At the PBEsol level, marcasite-type RuAs2 [Pnnm] shows a mean electron mass of 0.72 electron masses.
At the PBEsol level, a freestanding sheet of InSbSe3 (on the lattice of BiSbSe3) (remark: without LO-TO splitting) shows a top optical phonon of 199 cm⁻¹.
According to PBE, HfCo4P2 [P4_2/mnm] has a net moment of 0.2 μB per atom.
At the rev-vdW-DF2 level, CaPbF4 [P4/nmm] shows an energy of formation of -3.1 eV per atom.
According to PBE, BiTaO4 [Cmmm] has a volume of 15 Å³ per atom. In experiments on BiTaO4 (Pnna), the volume is 13.72 Å³/atom (diffraction).
At the SevenNet-l3i5+D3(BJ) (machine-learned potential) level, ordered AlTa0.5Nb0.5N2O [P1] (+1% biaxial strain in the (001) plane) shows a volume of 17 Å³ per atom.
At the PBE level, PtZn2 [Fm-3m] shows an elastic constant C44 of 14.62 GPa.
According to MACE-MPA-0 (machine-learned potential), LiSnNO [Pca2_1] has an energy of formation of -1.0 eV per atom.
At the PBEsol level, a sheet of BiSbS3 shows a mean distance to the nearest neighbour of 2.722 Å, a height between the outermost atoms of 6.534 Å, a lattice constant a of 3.922 Å and a mean distance from the S site to its first shell of neighbours of 2.797 Å.
According to LDA, KScO2 [R-3m] has a volume of 13 Å³ per atom.
According to PBE+U, CaMn4BiO7 [C2] has a lattice constant a of 9.037 Å, a lattice constant b of 9.133 Å, a lattice constant c of 6.366 Å and a β of the conventional cell of 134.5 °.
At the PBE level, Hg8Te3Se2S3 [P4mm] shows an energy of formation of 0.1 eV per atom.
At the PET-OMat-S (machine-learned potential) level, K2Ge2Br3I3 [Pmmm] (at 1.5 GPa) shows a volume of 36 Å³ per atom.
At the GFN1-xTB (tight binding) level, ordered Zr0.25Ti0.75Se2 [C222] (remark: without LO-TO splitting) shows a top optical phonon of 260 cm⁻¹.
At the MACE-MPA-0 (machine-learned potential) level, Pb2SnNb3O9 [P4/mmm] shows an energy of formation of -2.0 eV per atom.
At the MACE-MPA-0 (machine-learned potential) level, ordered Na2Mo0.5W0.5O4 [F-43m] (+1.2% uniaxial strain along [110]) shows an energy relative to the unstrained cell of 0.428 meV/atom and a uniaxial stress, positive in tension of 0.792 GPa.
According to PBE, β-tridymite silica [P6_3/mmc] (+1.6% biaxial strain in the (10-10) plane, other dimensions held) has an energy relative to the unstrained cell of 8.654 meV/atom and a mean in-plane stress, positive in tension of 4.951 GPa.
According to PBE, TaSbO5 [Pm] (remark: doubtful) has a hole mass (harmonic mean over directions) of 2.181 m_e.
According to AM05, InAuSb2 [C2/m] (remark: doubtful) has a mean Fermi velocity of 8.765 10⁵ m/s.
At the RPBE level, cubic perovskite barium zirconate (+1% uniaxial strain along [111]) shows a volume of 16 Å³ per atom. Measurements on unstrained BaZrO3 (Pm-3m) find a volume of 14.73 Å³/atom (diffraction).
According to r²SCAN, CuAuSn8 [C222] (remark: doubtful) has a density of states within about 0.2 eV of the Fermi level of 0.414 states/eV per atom.
At the PBEsol level, LaVO3 (lanthanum vanadite) [R-3c] (+4.5% shear strain between [11-20] and [1-100]) shows a density of states within about 0.2 eV of the Fermi level of 0.561 states/eV per atom, a spin polarisation near the Fermi level of 93.37 % and a largest spin moment on one atom of 1.712 μB. Experimentally, unstrained LaVO3 (phase not stated) has an ordered moment of 1.31 μB (for V, 4.2 K).
At the r²SCAN level, Mo2Cr [P-3m1] (remark: doubtful: it includes the strain energy of another functional's geometry) shows an energy of formation of 0.5 eV per atom.
At the PBE level, Fe9Pt2Pd [P4/mmm] shows a density of states within about 0.4 eV of the Fermi level of 1.091 states/eV per atom, a spin polarisation near the Fermi level of -57.50 % and a largest spin moment on one atom of 2.762 μB.